Task: estimate the r2SCAN meta-GGA result for BaVC (#131).
Answer: heat of formation 0.42 eV per atom

Q: What does r2SCAN+rVV10 give for Ta2S5 (#11)?
A: The average volume per atom is 19.3 A^3/atom.

Q: What does r2SCAN+rVV10 give for CrTeAt (I41md)?
A: The net magnetization is 1.00 μ_B/atom.

Task: estimate the r2SCAN+U result for Ca4TiO5 (#166).
Answer: calculated Eg^dir 1.20 eV

Task: estimate the r2SCAN meta-GGA result for GaMo3O6 (R-3) (no spin).
Answer: heat of formation -1.87 eV per atom

Q: What does r2SCAN+rVV10 give for ScInSe3 (#13)?
A: The average volume per atom is 24.9 A^3/atom.

Task: estimate the r2SCAN meta-GGA result for La3O4 (#166).
Answer: theoretical density 6.45 g/cm3, E_hull (compound itself excluded from the hull) 16 meV/atom, cohesive energy (E_coh) 6.80 eV per atom and total DOS at the Fermi energy 0.10 per eV per atom

Q: What does r2SCAN meta-GGA give for Lu2Ta5V3Fe20 (#119)?
A: The max. atomic moment is 2.53 Bohr magnetons, the saturation magnetisation μ_0M_s is 0.98 T and the absolute spin polarisation at the Fermi level is 0.00 %.

Task: estimate the r2SCAN meta-GGA result for Ba2V5SbAs4 (#87).
Answer: heat of formation -0.72 eV per atom

Task: estimate the r2SCAN+rVV10 result for Zn2ScAlS5(10-11) surface (#160).
Answer: specific surface energy 0.61 J/m^2

Task: estimate the r2SCAN meta-GGA result for Co2HfIn (Fm-3m).
Answer: heat of formation -0.30 eV per atom

Measurements on BeO (P63mc) find a bulk modulus of 249 GPa (wurtzite (B4), 300 K, ultrasonic).
Task: estimate the r2SCAN+rVV10 result for wurtzite BeO (P63mc).
Answer: compression modulus 228 GPa